Computed values

Cu3In (space group P-3m1, No. 164), at 4 GPa by WC → average Fermi velocity 8.890 10⁵ m/s
NiPt (space group P-6m2, No. 187), in the unit cell of NiAg by DFT (PBE) → magnetic moment 0.5 μB per atom [experiment: unstrained Ni0.5Pt0.5 (alloy, Fm-3m): saturation moment per atom 0.22 μB (average moment per atom)]